Computed values

formula & symmetry & system & theory & remark & result & measured \\
\hline
Nb$_{4}$GaTe$_{6}$Se$_{2}$ & Imm2 & neutral vacant Se site, supercell size: 26 atoms & GGA-PBEsol & doubtful: the average over energy may be far from the value at the Fermi level itself, and can even change the other way & DOS within ~0.4 eV of E$_{F}$ 0.522 states/eV per atom & - \\
YZnSn$_{2}$ & - & (100) thin film, thickness of about 9 Å, with substitution of the outermost Sn by Ge & HSE & - & calculated bandgap 0.0 eV & - \\
KCrS$_{2}$ & P$\bar{3}$m1 & - & r²SCAN & - & volume 21 Å³ per atom & KCrS2 (R-3m): volume 19.99 Å³/atom (diffraction) \\
GaAl$_{5}$As$_{3}$Sb$_{3}$ & Pm & neutral antisite Al on the Sb sublattice (site 2 of 3), supercell size: 48 atoms & HSE & - & average nearest-neighbor outward relaxation at the defect site -0.073 Å; maximum atomic displacement in the host lattice 0.396 Å & - \\
Co$_{2}$Ag$_{2}$Cu & R3m & neutral vacant Co site (next to 3 Ag, 6 Co and 3 Cu), supercell size: 35 atoms & r²SCAN & - & average nearest-neighbor outward relaxation at the defect site -0.009 Å; maximum atomic displacement in the host lattice 0.105 Å & - \\
NaAg2PS4 & I-42m & neutral Ag vacancy, 32-atom cell, from the pure elements & GGA-PBEsol & - & formation energy 0.6 eV & - \\
ScCo$_{6}$Ge$_{4}$Si$_{2}$ & P6/mmm & - & GGA-PBEsol & - & elastic stiffness coefficient c$_{33}$ 471.5 GPa; elastic stiffness coefficient c$_{44}$ 100.4 GPa; Poisson's ratio (Voigt–Reuss–Hill average) 0.244; longitudinal wave velocity of the polycrystalline aggregate 6.765 km/s; v$_{t}$ (polycrystal) 3.938 km/s; Debye temperature from elastic constants 563.4 K & - \\
B2 PdAl & Pm$\bar{3}$m & - & AM05 & - & calculated bandgap 0.0 eV & - \\